Simulation summary

The (103) surface of MgGa2Te4 (I-4) was studied in r2SCAN, where its surface energy equals 0.40 J/m². Within G0W0 from r2SCAN, CaCuP (No. 194) is found to have a lifetime of electrons at 2 eV by G0W0 of 11.7 fs, an inelastic mean free path of electrons at 2 eV by G0W0 of 5.3 nm, an inelastic mean free path of electrons at 5 eV by G0W0 of 1.2 nm, a lifetime of holes at 2 eV by G0W0 of 13.4 fs and an inelastic mean free path of holes at 2 eV by G0W0 of 5.0 nm. CuAu-ordered In0.5Ga0.5P(001) (No. 115) was studied in r2SCAN, where its surface energy equals 1.01 J/m². Within Boltzmann equation in r2SCAN, with Os's mass set to 101.1, B20 osmium monosilicide (temperature: 300, grain: 50, mass of: Os, mass: 101.1) is found to have a mean lattice thermal conductivity in grains of 50 nm at 300 K by the Boltzmann equation in r2SCAN, with one element's mass changed of 9.64 W/(m K). Within r2SCAN+rVV10, AgCuHgSiS4(103) (No. 82) is found to have a surface energy of 0.57 J/m². Within r2SCAN, SmMoO4Cl (C2/m) is found to have a formation energy of -2.74 eV per atom. C15 GdCo2 was studied in Meep, on r2SCAN, where its contrast of the mask's dense lines equals 93.4 % and its mask's difference in best focus between two pitches equals 10.9 nm. Within r2SCAN+rVV10 with the gap of HSE06, with independent particles, chalcopyrite silver aluminum selenide is found to have a film's extinction coefficient k at 193 nm of 1.55 and a film's refractive index n at 193 nm of 2.40. LiMgAs (No. 216) was studied in r2SCAN+rVV10, where its lattice thermal conductivity in its best direction at 300 K by the Boltzmann equation in r2SCAN equals 11.13 W/(m K). stannite CuZn2GaSe4 (No. 121) (temperature: 600, bands: hse06, carriers: holes, doping: 19) was studied in strained cells' levels (r2SCAN, without spin-orbit coupling), where its holes' deformation potential equals 1.5 eV. Within r2SCAN+rVV10, Ce3Pt3Sb4 (I-43d) is found to have a lattice thermal conductivity in its best direction at 300 K by the Boltzmann equation in r2SCAN of 2.51 W/(m K). Within r2SCAN, the (001) surface of BiCd4O(BO3)3 (Cm) is found to have a surface energy of 0.76 J/m². Within r2SCAN, BaPbTeO6 (No. 149) is found to have a magnetic moment of 0.00 μB per atom. Within PBEsol, niobium indium carbide MAX phase is found to have a logarithmic mean energy of the phonons that couple of 24.4 meV and a product of λ and the phonons' mean square energy of 390 meV². SiAsSe (No. 52) was studied in HSE06, with r2SCAN's spin-orbit correction, where its theoretical band gap in the photodiode equals 2.60 eV. Within r2SCAN, BaLaNb2O6 (No. 65) is found to have a density of 6.82 g/cm³, an energy above competing phases of 123 meV/atom, a cohesive energy of 6.64 eV/atom and a states at Fermi level of 0.29 per eV per atom. Mg2CdS3(010) (No. 43) was studied in r2SCAN+rVV10, where its surface energy equals 0.69 J/m². Sc5Ti3N8 (No. 166) was studied in r2SCAN, from the optical spectrum, where its plasma energy of the free electrons equals 5.24 eV. K2SnP2S6 (P-3) was studied in HSE06, where its complexity factor of the electrons in HSE06 equals 1.1, its electron mass in HSE06, in the lightest direction equals 0.26 mₑ, its electron mass in HSE06, in the heaviest direction equals 0.78 mₑ, its least vertical distance from the electrons' band to the next, near its edge, in HSE06 equals 1.82 eV, its assured complexity factor of the electrons in HSE06 equals 1.1 and its assured density-of-states mass of the electrons in HSE06 equals 0.36 mₑ. FeB2 (iron diboride) (No. 62) was studied in r2SCAN, where its volume equals 7.1 Å³ per atom. In experiments on FeB2 (P6/mmm), the volume is 8.12 Å³/atom (diffraction). Pa3Al (No. 139) was studied in Ziman's formula (on r2SCAN's electron-phonon coupling, with PBEsol's spin-orbit correction), where its rise of the phonon-limited resistivity with temperature at 300 K in r2SCAN, with any correction for spin-orbit coupling equals 0.348 % per K. wurtz-kesterite Li2ZnSnS4 was studied in r2SCAN, where its density equals 3.16 g/cm³, its energy above competing phases equals -18 meV/atom and its cohesive energy equals 3.52 eV/atom. Experiment gives Li2ZnSnS4 (phase not stated) a density of 3.173 g/cm³ (calculated from X-ray cell). Sr3CaN2Cl2 (Cm) was studied in optB86b-vdW, where its formation energy equals -1.69 eV per atom. Within strained cells' levels (r2SCAN, without spin-orbit coupling), ordered CdTe0.8S0.2 (No. 160) is found to have an electrons' deformation potential of 3.4 eV. Within r2SCAN, CuGa2AsSe2 (No. 119) is found to have an electron-phonon coupling λ with 0.05 holes per atom in r2SCAN of 0.173, a logarithmic mean energy of the phonons that couple with 0.05 holes per atom in r2SCAN of 10.1 meV, a superconducting temperature by anisotropic theory with 0.05 holes per atom in r2SCAN of 0.0 K and a superconducting temperature with 0.05 holes per atom in r2SCAN of 0.0 K. Within r2SCAN, Zn3In2Te6 (Cm) is found to have a formation energy of -0.52 eV per atom. Sb2Te2S (R-3m) was studied in rev-vdW-DF2, where its formation energy equals -0.19 eV per atom. ε-cobalt monosilicide was studied in r2SCAN, where its formation energy equals -0.47 eV per atom. Measurements on it find a formation enthalpy of -100 kJ/mol (298 K). ZnCN2 (zinc cyanamide) (No. 122) was studied in r2SCAN, where its shear modulus equals 24 GPa and its Young's modulus equals 65 GPa. Within r2SCAN, Y3Ga5O12 garnet is found to have a bulk modulus of 176 GPa. As measured, it has a bulk modulus of 175 GPa (garnet, single crystal, from measured elastic constants, Brillouin scattering). Within Boltzmann equation in r2SCAN, with O's mass set to 70, Sr6ZrO8 (Fm-3m) (temperature: 300, mass of: O, mass: 70.0) is found to have a mean lattice thermal conductivity at 300 K by the Boltzmann equation in r2SCAN, with one element's mass changed of 3.72 W/(m K), a lattice thermal conductivity in its best direction at 300 K by the Boltzmann equation in r2SCAN, with one element's mass changed of 3.72 W/(m K), a lattice thermal conductivity in its worst direction at 300 K by the Boltzmann equation in r2SCAN, with one element's mass changed of 3.72 W/(m K), a ratio of the best direction's lattice thermal conductivity to the worst's at 300 K by the Boltzmann equation in r2SCAN, with one element's mass changed of 1.00, a mean lattice thermal conductivity with one isotope of each element at 300 K by the Boltzmann equation in r2SCAN, with one element's mass changed of 3.73 W/(m K) and a mean width of the phonons, as a share of their frequency, at 300 K by the Boltzmann equation in r2SCAN, with one element's mass changed of 1.60 %. Within r2SCAN, Zr4C3N (No. 166) (spin-orbit: if heavy) is found to have a resistivity at 300 K of a square wire 8 nm wide in r2SCAN, with any correction for spin-orbit coupling of 33.7 μΩ cm.